Q: What does PET-OMat-S (machine-learned potential) give for ErPtP (F-43m)?
A: The enthalpy of formation is -1.08 eV per atom.

In experiments on unstrained TiSe2 (P-3m1), the volume is 21.80 Å³/atom (diffraction).
Task: estimate the r2SCAN meta-GGA result for TiSe2 (Pbcn) (-0.8% biaxial strain in the (001) plane).
Answer: volume 21.8 Å³ per atom

Q: What does DFT (PBEsol) give for YP2 (P6/mmm)?
A: The mass density is 4.613 g/cm^3, the nearest-neighbor distance averaged over all atoms is 2.591 Å, the lattice parameter a is 4.125 Å, the c is 3.685 Å and the mean distance d_avg of the 3 nearest atoms from the P site is 2.382 Å.

Task: estimate the MS-PBEl result for Nb4B2SnTe (P-6m2) (+2.4% uniaxial strain along [11-20]).
Answer: average DOS within approximately ±0.2 eV of the Fermi level 0.376 states/eV per atom, strain energy 4.616 meV atom⁻¹ and stress along the uniaxial loading direction (positive for tension) 4.202 GPa

Q: What does r2SCAN+D4 give for BaSrB2Se5 (P1) (remark: doubtful)?
A: The me* is 1.54 mₑ.

Task: estimate the r2SCAN meta-GGA result for BaPtSb2 (P2/m).
Answer: volume 29.7 Å³ per atom

Experimentally, CoZr (Pm-3m) has a volume of 16.29 Å³/atom (diffraction).
Q: What does MACE-MPA-0 (machine-learned potential) give for B2 CoZr (Pm-3m) (remark: not the ground state)?
A: The volume is 16.3 Å³ per atom.

Task: estimate the DFT (PBEsol) result for Mg2BeSe3 (Cc).
Answer: me* 0.19 mₑ

Task: estimate the HSEsol result for Fr2MnI2Cl4 (I4/mmm) (+1% isotropic strain within the (001) plane).
Answer: calculated energy band gap 0.85 eV

Q: What does MS-B86bl give for ZrIrZnIn (F-43m) (+1% uniaxial strain along [110])?
A: The volume is 17.3 Å³ per atom.

Q: What does SevenNet-l3i5 (machine-learned potential) give for MgInNO (Pmc21)?
A: The B0 is 102 GPa.

Task: estimate the HSE06 hybrid DFT result for MgYSn2 (P4/mmm).
Answer: B0 60 GPa